Formula & Space group & System & Functional & Calculated band gap [eV] & experiment \\
\hline
ZnAu2Hf & Fm-3m & - & HSE06 & 0.0 & - \\
Ca3GeO & Imma & - & HSE06 & 0.6 & optical gap 0.8 eV (from a Tauc plot for a direct gap, at room temperature, by diffuse reflectance, on a pressed powder) \\
Al2CuAgO4 & P-6m2 & - & HSE06 & 2.5 & - \\
Ga3PSb2 & P3m1 & - & r2SCAN+D3(BJ) & 0.0 & - \\
Mg2Zn3O5 & Cm & - & evGW@r2SCAN & 4.4 & Zn0.6Mg0.4O (alloy, wurtzite, P63mc): optical gap 4.35 eV (film, 298 K, approximate, excitonic absorption edge, barrier layers, optical transmittance) \\
ZrZn2 & P63/mmc & - & HSE06 & 0.0 & ZrZn2 (cubic Laves, MgCu2 type, Fd-3m): band gap 0 eV (a metal, no gap) \\
MoV2S5Te & P3m1 & - & r2SCAN+rVV10 & 0.0 & - \\
ordered Cd0.25Zn0.75Te0.25Se0.75 & Pm & - & PBEsol & 0.7 & - \\
ZnPtYLa & Amm2 & - & HSEsol & 0.0 & - \\
Al4PAs3 & P-4m2 & - & LDA & 1.3 & - \\
SnCu2BeTe4 & I-4 & - & LMBJ & 0.4 & - \\
TaRuAs & F-43m & - & PBEsol & 0.5 & - \\
ordered Ca5Mg0.5Cd0.5 & I4/mmm & - & PBEsol & 0.0 & - \\
CuAu2SbSe4 & I-42m & at 1.5 GPa & HSE06 & 0.0 & - \\
ordered Ba0.5Sr0.5ZnO2 & Pmn21 & - & HSE06 & 3.8 & - \\
Al4N3P & P3m1 & - & MS1 & 0.0 & - \\
Cu4Zn2Si2Se5S3 & P1 & +6.75% shear strain between [001] and [100] & HSE06 & 2.0 & - \\
TiTaSi4 & F222 & - & PBEsol & 0.0 & - \\
ZnAu3 & P-6m2 & - & PBEsol & 0.0 & - \\
P2Se & P21/m & - & r2SCAN+D3(BJ) & 0.3 & - \\
ScLiK2I2Br4 & I4/m & - & HSE06 & 4.1 & - \\
ordered Cs2Si0.5Ge0.5S3 & Cm & at 8 GPa & DD-r2SCANH & 4.6 & - \\
Sn5Pb3Si2 & Cm & - & HISS & 0.0 & - \\
Al5ScN6 & P3m1 & -1.5% biaxial strain in the (0001) plane & r2SCANh & 4.1 & - \\
PbSi5 & C2/m & - & B3PW91 & 1.0 & - \\
GaMnGe & P4/nmm & -1.6% uniaxial strain along [100] & HSE06 & 0.0 & - \\
coesite (silicon(IV) oxide) & - & - & HSE06 & 7.7 & SiO2 (phase not stated): band gap 9.0 eV (300 K) \\
BeMgGe2Sb4 & I-4 & - & revTPSS & 0.1 & - \\
ordered Mg0.5Cd0.5S0.5Te0.5 & R3m & - & evGW0@PBEsol & 1.8 & - \\
Al2Ni & I4/mcm & - & PBEsol+DMFT & 0.0 & - \\
Sr2MgZn & Cmmm & - & LDA & 0.0 & - \\
NiVTa2 & P4/mmm & - & HSE06 & 0.0 & - \\